{"formula": "rutile (TiO2)", "case": "+2.4% biaxial strain in (001), no Poisson relaxation", "xc": "GGA-PBEsol", "average nearest-neighbor distance [angstrom]": 1.955, "minimum distance from Ti to its nearest neighbors [angstrom]": 1.955, "longest Ti bond length in the first coordination shell [angstrom]": 2.039}
{"formula": "Mg2PTe2", "sg": "P63/mmc", "xc": "PBE+D3(BJ)", "volume [Å3/atom]": 23.1}
{"formula": "orthorhombic perovskite SrNbO3", "case": "applied [010]–[100] shear of +1.2%", "xc": "CHGNet 0.3.0 (machine-learned potential)", "energy difference ΔE with respect to the unstrained lattice [meV atom⁻¹]": 0.263, "σ_shear [GPa]": 0.505}
{"formula": "RbNiCl3", "sg": "P63/mmc", "xc": "r2SCAN meta-GGA", "remark": "without LO-TO splitting", "highest-frequency Γ mode without LO–TO splitting [cm^-1]": 288}
{"formula": "Ba2AlTaO6", "sg": "P4/mmm", "case": "+2% biaxial strain in (001), no Poisson relaxation", "xc": "GGA-PBEsol", "energy difference ΔE with respect to the unstrained lattice [meV atom⁻¹]": 12.78, "avg. in-plane stress (+ = tension) [GPa]": 7.888}
{"formula": "SiSe2", "sg": "Ibam", "case": "on the lattice of SiS2", "xc": "PBE+D3(BJ)", "hole eff. mass (directional harmonic avg.) [m₀]": 1.038}
{"formula": "1T-PtSe2", "sg": "P-3m1", "xc": "PBE+D3(BJ)", "density of states N(E) averaged over approximately EF ± 0.2 eV [states/eV per atom]": 0.252}
{"formula": "BaSrCd4As4", "sg": "P-3m1", "case": "2 GPa", "xc": "GGA-PBE", "remark": "doubtful: the gap is so narrow that the bands may be inverted", "effective mass of electrons [m₀]": 0.04}
{"formula": "CsCl-type TiRu", "case": "[110] axis strained uniaxially by -1.2%", "xc": "GGA-PBE", "volume [Å3/atom]": 14.5, "experiment": "unstrained TiRu (Pm-3m): volume 14.47 Å³/atom (diffraction)"}
{"formula": "ordered W0.5Mo0.5O3", "sg": "Amm2", "case": "biaxially strained by +1.5% in the (001) plane", "xc": "vdW-DF-C09", "volume [Å3/atom]": 12.3}
{"formula": "CsAuBr3", "sg": "I4/mmm", "case": "on the lattice of CsAuCl3", "xc": "r2SCAN meta-GGA", "average nearest-neighbor distance [angstrom]": 2.724, "Br-site bond distance averaged over the first neighbor shell [angstrom]": 2.472}
{"formula": "HfTi3O8", "sg": "Cm", "xc": "GGA-PBEsol", "hole eff. mass (directional harmonic avg.) [m₀]": 3.106}
{"formula": "ScInYN3", "sg": "P-3m1", "case": "+1.5% biaxial strain in the (0001) plane", "xc": "MACE-MPA-0+D3(BJ) (machine-learned potential)", "volume [Å3/atom]": 13.1}
{"formula": "ZrNiGe2Si2", "sg": "F222", "xc": "MACE-MPA-0 (machine-learned potential)", "E_f [eV atom⁻¹]": -0.16}
{"formula": "Mg2TiGeO6", "sg": "R3", "xc": "GGA-PBE", "hole eff. mass (directional harmonic avg.) [m₀]": 1.587}
{"formula": "BNbO4", "sg": "I41/amd", "xc": "HSE06@PBE", "calculated lowest direct band-gap energy E_dir [eV]": 4.892}
{"formula": "Fe3CoPtNi", "sg": "P4mm", "xc": "SevenNet-l3i5 (machine-learned potential)", "lowest zone-center optical phonon frequency (negative if imaginary) [cm^-1]": 101.0}
{"formula": "MoRe3", "sg": "P-6m2", "xc": "GGA-PBEsol", "density of states N(E) averaged over approximately EF ± 0.2 eV [states/eV per atom]": 1.010, "⟨vF⟩ [10⁵ m/s]": 4.072, "energy difference ΔE with respect to the Pmm2 phase [meV atom⁻¹]": -6.42}
{"formula": "SnSiO4", "sg": "Cmmm", "case": "+0.8% uniaxial strain along [100]", "xc": "PBE0@PBE", "calculated lowest direct band-gap energy E_dir [eV]": 4.683}
{"formula": "Al3Fe", "sg": "Pm-3m", "case": "biaxially strained by -3.6% in the (110) plane", "xc": "GGA-PBE", "remark": "doubtful", "density of states N(E) averaged over approximately EF ± 0.2 eV [states/eV per atom]": 0.735, "⟨vF⟩ [10⁵ m/s]": 3.538, "energy difference ΔE with respect to the unstrained lattice [meV atom⁻¹]": 29.17, "avg. in-plane stress (+ = tension) [GPa]": -9.761}
{"formula": "V2SSe2", "sg": "P-3m1", "case": "2 GPa", "xc": "PBE+D3(BJ)", "volume [Å3/atom]": 20.4}
{"formula": "InAl2Sb3", "sg": "Imm2", "xc": "MACE-MPA-0+D3(BJ) (machine-learned potential)", "volume [Å3/atom]": 30.6}
{"formula": "Sr3ReH7", "sg": "P63/mmc", "case": "[0001] axis strained uniaxially by -1.5%", "xc": "GGA-PBEsol", "calculated band-gap energy [eV]": 0.84}
{"formula": "ZrN", "sg": "P63/mmc", "case": "+3% biaxial strain in (0001), no Poisson relaxation", "xc": "GGA-PBEsol", "density of states N(E) averaged over approximately EF ± 0.2 eV [states/eV per atom]": 0.259, "energy difference ΔE with respect to the unstrained lattice [meV atom⁻¹]": 40.22, "avg. in-plane stress (+ = tension) [GPa]": 17.43}
{"formula": "L12 ScPt3", "sg": "Pm-3m", "xc": "GGA-PBEsol", "volume [Å3/atom]": 15.4, "experiment": "volume 15.45 Å³/atom (diffraction)"}
{"formula": "ordered ZnS0.5Se0.5", "sg": "P3m1", "xc": "GGA-PBEsol", "E_f [eV atom⁻¹]": -0.73}
{"formula": "WHf3Si4", "sg": "Pmm2", "xc": "GGA-PBE", "E_f [eV atom⁻¹]": -0.29}
{"formula": "beta-CsPbI3", "case": "biaxially strained by -2% in the (001) plane", "xc": "GGA-PBE", "effective mass of electrons [m₀]": 0.20}
{"formula": "Sc2Ge2Te5", "sg": "P-3m1", "case": "biaxially strained by +3% in the (0001) plane", "xc": "rev-vdW-DF2", "volume [Å3/atom]": 29.6}
{"formula": "MoCo", "sg": "R-3m", "case": "+1.5% biaxial strain in the (0001) plane", "xc": "PET-OMat-S (machine-learned potential)", "energy difference ΔE with respect to the unstrained lattice [meV atom⁻¹]": 7.305, "avg. in-plane stress (+ = tension) [GPa]": 5.693}
{"formula": "β-Si3N4", "sg": "P63/m", "case": "[0001] axis strained uniaxially by +2%", "xc": "SevenNet-0 (machine-learned potential)", "energy difference ΔE with respect to the unstrained lattice [meV atom⁻¹]": 5.446, "uniaxial stress σ (positive in tension) [GPa]": 8.162}
{"formula": "Pb2ZnI6", "sg": "P3m1", "case": "cell parameters taken from Pb2CdI6", "xc": "HSE06@PBE", "calculated band-gap energy [eV]": 2.17}